SrAgTeF (P4/nmm): calculated and measured properties

### Lattice constant a
| source | value | notes |
|---|---|---|
| lab | 4.34 Å | - |
| DFT-PBEsol | 4.297 Å | calculated |
| DFT-HSE06 | 4.346 Å | calculated |
| DFT-r2SCAN | 4.333 Å | calculated |

### Lattice constant c
| source | value | notes |
|---|---|---|
| lab | 9.595 Å | - |
| DFT-PBEsol | 9.465 Å | calculated |
| DFT-r2SCAN | 9.688 Å | calculated |
| DFT-HSE06 | 9.703 Å | calculated |